DFT results

With WC, we obtain for orthorhombic NbW2TiC4 (Pmm2) a density of states within about 0.2 eV of the Fermi energy of 0.684 states/eV per atom.

Calculations on rhombohedral SnCd2Ag4Mg (R-3m) (under uniaxial strain of -1.5% in the [0001] direction) with PBE+D3 yield a density of states within about 0.2 eV of the Fermi energy of 0.269 states/eV per atom.

Calculations on an atomically thin sheet of NiFI with WC yield a density of states within about 0.2 eV of the Fermi energy of 0.357 states/eV per atom, a spin polarization ratio near the Fermi energy of -29.74 % and a largest atomic spin magnetic moment of 1.352 μ_B.

With DFT (PBE), we obtain for hexagonal chromium(III) nitride (P-6m2) ([1-100]–[11-20] shear strain: +1.12%) a density of states within about 0.2 eV of the Fermi energy of 0.712 states/eV per atom, an average Fermi velocity of 3.285 10⁵ m/s, a total energy per atom referenced to zero strain of 0.808 meV atom⁻¹ and a shear stress τ of 2.828 GPa.

With DFT (PBE), we obtain for tetragonal ZrTi2SrO6 (P4/mmm) (pressurized to 4 GPa) a density of states within about 0.2 eV of the Fermi energy of 0.471 states/eV per atom.

Calculations on rhombohedral NiCoLuO4 (R3m) with AM05 yield a density of states within about 0.2 eV of the Fermi energy of 0.620 states/eV per atom, a spin polarization ratio near the Fermi energy of -76.52 % and a largest atomic spin magnetic moment of 1.457 μ_B.

With DFT-LDA, we obtain for tetragonal titanium(IV) selenide (P4_2/nmc) (in the unit cell of ZrSe2) (remark: doubtful) a density of states within about 0.2 eV of the Fermi energy of 0.336 states/eV per atom.

With BLYP, we obtain for orthorhombic Ti2W2Si3Ge (Pmm2) a density of states within about 0.2 eV of the Fermi energy of 0.485 states/eV per atom.

Calculations on monoclinic NiMo2TiSi4 (Pm) (under uniaxial strain of -1% in the [100] direction) with rev-vdW-DF2 yield a density of states within about 0.2 eV of the Fermi energy of 0.494 states/eV per atom.

Calculations on tetragonal CoTaZrSi2 (I-4m2) (biaxially strained by -1% in the (001) plane) with DFT (PBE) yield a density of states within about 0.2 eV of the Fermi energy of 0.676 states/eV per atom, a spin polarization ratio near the Fermi energy of 1.23 %, a largest atomic spin magnetic moment of 1.121 μ_B, a total energy per atom referenced to zero strain of 2.676 meV atom⁻¹ and an average in-plane stress (σxx + σyy)/2 (tensile > 0) of -2.616 GPa.

Calculations on tetragonal WZrK2O6 (P4/mmm) (pressurized to 3 GPa) with revTPSS yield a density of states within about 0.2 eV of the Fermi energy of 0.095 states/eV per atom.

Calculations on cubic Mg3Pd (Pm-3m) with LAK yield a density of states within about 0.2 eV of the Fermi energy of 0.303 states/eV per atom, an average Fermi velocity of 10.48 10⁵ m/s, a polycrystalline shear modulus in the Voigt-Reuss-Hill approximation of 28.19 GPa, a VRH-averaged elastic modulus E of 73.52 GPa, an elastic constant C11 of 74.38 GPa and an elastic constant C12 of 56.47 GPa.

With DFT (PBEsol), we obtain for rhombohedral AlAuO2 (R-3m) (pressurized to 6 GPa) (remark: doubtful) a density of states within about 0.2 eV of the Fermi energy of 0.046 states/eV per atom.

Calculations on cubic Nb4CN3 (Pm-3m) with DFT (PBEsol) yield a density of states within about 0.2 eV of the Fermi energy of 0.499 states/eV per atom.

With SCAN, we obtain for hexagonal RuZrSi (P-62m) a density of states within about 0.2 eV of the Fermi energy of 0.401 states/eV per atom.

Calculations on rhombohedral HfCrC2 (R-3m) (in the unit cell of CrNbC2) with DFT-LDA yield a density of states within about 0.2 eV of the Fermi energy of 0.680 states/eV per atom, an average Fermi velocity of 2.358 10⁵ m/s, a spin polarization ratio near the Fermi energy of 18.82 % and a largest atomic spin magnetic moment of 0.448 μ_B.

Calculations on MoGeSi (I4mm) (-3% biaxial strain in the (001) plane) with r2SCAN+rVV10 yield a density of states within about 0.2 eV of the Fermi energy of 0.122 states/eV per atom.

With DFT (PBEsol), we obtain for hexagonal TaBaTe3 (P6_3/mmc) (pressurized to 1.5 GPa) a density of states within about 0.2 eV of the Fermi energy of 0.427 states/eV per atom.

With DFT (PBEsol), we obtain for orthorhombic GaCsOTe (Pmm2) a density of states within about 0.2 eV of the Fermi energy of 0.188 states/eV per atom and an average Fermi velocity of 9.106 10⁵ m/s.

Calculations on tetragonal Pd2CaGe2 (I4/mmm) with DFT (PBE) yield a density of states within about 0.2 eV of the Fermi energy of 0.533 states/eV per atom.

With rSCAN, we obtain for cubic AuMg2Ge (F-43m) a density of states within about 0.2 eV of the Fermi energy of 0.490 states/eV per atom and an average Fermi velocity of 8.388 10⁵ m/s.

Calculations on orthorhombic platinum monosilicide (Pnma) (under uniaxial strain of +1% in the [100] direction) with DFT (PBEsol) yield a density of states within about 0.2 eV of the Fermi energy of 0.237 states/eV per atom, a total energy per atom referenced to zero strain of 1.001 meV atom⁻¹ and a σ_uniaxial (tensile > 0) of 2.073 GPa.

Calculations on hexagonal WHfN2 (P-6m2) with rev-vdW-DF2 yield a density of states within about 0.2 eV of the Fermi energy of 0.395 states/eV per atom and an average Fermi velocity of 6.342 10⁵ m/s.

Calculations on hexagonal SnWSe4 (P-6m2) (biaxially strained by -1.2% in the (0001) plane) with DFT (PBE) yield a density of states within about 0.2 eV of the Fermi energy of 0.356 states/eV per atom.

With r2SCAN meta-GGA, we obtain for tetragonal indium monobismuthide (P4/nmm) a density of states within about 0.2 eV of the Fermi energy of 0.259 states/eV per atom.

With DFT (PBE), we obtain for a sheet of WTe2 (+3% uniaxial strain in its plane, at right angles to a shortest lattice vector) a density of states within about 0.2 eV of the Fermi energy of 0.225 states/eV per atom.

Calculations on cubic SnTaRu2 (Fm-3m) with r2SCAN meta-GGA yield a density of states within about 0.2 eV of the Fermi energy of 1.142 states/eV per atom and an average Fermi velocity of 2.055 10⁵ m/s.

With revPBE, we obtain for LaTiO3 (P3m1) a density of states within about 0.2 eV of the Fermi energy of 0.450 states/eV per atom, a spin polarization ratio near the Fermi energy of 98.89 % and a largest atomic spin magnetic moment of 0.763 μ_B. Measurements on LaTiO3 (orthorhombic perovskite, GdFeO3-type, Pnma) find an ordered moment of 0.57 μB (for Ti, neutron powder diffraction).

Calculations on YGa2 (P6/mmm) (+3% uniaxial strain along [0001], other dimensions held) with LAK yield a density of states within about 0.2 eV of the Fermi energy of 0.366 states/eV per atom, an average Fermi velocity of 6.940 10⁵ m/s, a total energy per atom referenced to zero strain of 4.659 meV atom⁻¹ and a σ_uniaxial (tensile > 0) of 3.284 GPa.

With r2SCAN meta-GGA, we obtain for tetragonal SnGeSi2N4 (I-4) (pressurized to 8 GPa) a density of states within about 0.2 eV of the Fermi energy of 0.113 states/eV per atom.

Calculations on fluorite-type cobalt disilicide (Fm-3m) with vdW-DF2 yield a density of states within about 0.2 eV of the Fermi energy of 0.401 states/eV per atom and an average Fermi velocity of 6.745 10⁵ m/s.

With DFT-LDA, we obtain for trigonal Nb2TiHfC2N2 (P3m1) (under uniaxial strain of +1% in the [11-20] direction) a density of states within about 0.2 eV of the Fermi energy of 0.227 states/eV per atom, a total energy per atom referenced to zero strain of 1.529 meV atom⁻¹ and a σ_uniaxial (tensile > 0) of 4.880 GPa.